Simulation summary

formula  symmetry  case  method  remark  result  measured
GaSb  F-43m  on the lattice of InSb  PET-OMAD-S (machine-learned potential)  -  G_VRH 23.50 GPa; Young's modulus (Voigt–Reuss–Hill average) 52.31 GPa; c11 48.16 GPa; c12 9.71 GPa; c44 26.88 GPa; Poisson's ratio νH in the Hill approximation 0.113  unstrained GaSb (phase not stated): shear modulus = 34.2 GPa (isotropic average); unstrained GaSb (zincblende, F-43m): Young's modulus = 88 GPa (isotropic polycrystal average), Poisson's ratio = 0.31
SrCo₂Ga₉  P6/mmm, no. 191  -  GGA-PBE  -  net magnetic moment μ 0.00 μ_B/atom  -
ordered Mg₀.₅Zn₀.₅O  Pm, no. 6  -  r²SCAN  -  calculated E_gap 2.28 eV  Mg0.5Zn0.5O (alloy): band gap = 4.5 eV (film)
Ba₂ZrTiO₆  Pmm2, no. 25  -  GGA-PBEsol  doubtful: the result may have an error that comes from the set-up or the analysis  electron band mass 0.93 mₑ  -
Ge₂Si₅C₅  Cm, no. 8  at 8 GPa  r²SCAN  doubtful: the cells may differ in a second way, such as a distortion that only some of them made, so their differences needn't come from the stated change  lattice parameter a 17.79 Å; unit cell dimension b 2.602 Å; c-axis length 6.506 Å; mass density 3.889 g/cm3; shortest bond length from Si to its first coordination sphere 1.792 Å; maximum distance from Si to its first-shell neighbors 2.602 Å  -
TiVO₄  Cmmm, no. 65  +0.75% biaxial strain in the (100) plane  GGA-PBE  -  density of states N(E) averaged over approximately EF ± 0.2 eV 0.506 states/eV per atom; DOS spin polarization near EF 99.79 %; largest local spin magnetic moment μ_spin 0.957 μB; total energy per atom referenced to zero strain 1.805 meV/atom; average in-plane normal stress (+ tensile, − compressive) 3.995 GPa  -
TiSi3O8  P2/m  -  rSCAN  doubtful: it includes the strain energy of another functional's geometry  formation energy -2.99 eV atom⁻¹  -
Nb2TiVS8  Cm  +1% biaxial strain in the (001) plane  GGA-PBEsol  -  density of states N(E) averaged over approximately EF ± 0.4 eV 0.475 states/eV per atom; DOS spin polarization near EF 18.04 %; largest local spin magnetic moment μ_spin 0.768 μB; total energy per atom referenced to zero strain 2.221 meV/atom; average in-plane normal stress (+ tensile, − compressive) 1.649 GPa  -
AgCd  Pm-3m  -  MACE-MPA-0 (machine-learned potential)  -  mean atomic volume 19.4 Å³ per atom  volume = 18.46 Å³/atom (diffraction)
ordered AlP₀.₄As₀.₆  I4̄m2, no. 119  -1% uniaxial strain along [100]  GGA-PBEsol  -  c-axis length 28.10 Å; mass density 3.213 g/cm3; average nearest-neighbor distance 2.406 Å; shortest bond length from P to its first coordination sphere 2.381 Å; maximum distance from P to its first-shell neighbors 2.389 Å; average Poisson strain 0.260 %  -
Co₂ZrV₂  I4/mmm, no. 139  -  PET-OMat-S (machine-learned potential)  -  K0 155 GPa  -
TaRuIrCo  Pmmm, no. 47  -1% biaxial strain in the (100) plane  PET-OMat-S (machine-learned potential)  -  total energy per atom referenced to zero strain 3.008 meV/atom; average in-plane normal stress (+ tensile, − compressive) -3.552 GPa  -
ordered Hf₀.₅Ti₀.₅N  P6̄m2, no. 187  +2% uniaxial strain along [1-100], other dimensions held  PW91  -  density of states N(E) averaged over approximately EF ± 0.2 eV 0.267 states/eV per atom  -
ZrHf₂Nb  Pmm2, no. 25  -  r²SCAN  -  density of states N(E) averaged over approximately EF ± 0.2 eV 1.056 states/eV per atom; mean Fermi velocity ⟨vF⟩ 3.317 10⁵ m/s  -
InGaAlP₃  Imm2, no. 44  -  rSCAN  doubtful: it includes the strain energy of another functional's geometry  formation energy -0.54 eV atom⁻¹  -
TaVN₂  P6̄, no. 174  at 3 GPa  GGA-PBEsol  -  density of states N(E) averaged over approximately EF ± 0.4 eV 0.239 states/eV per atom  -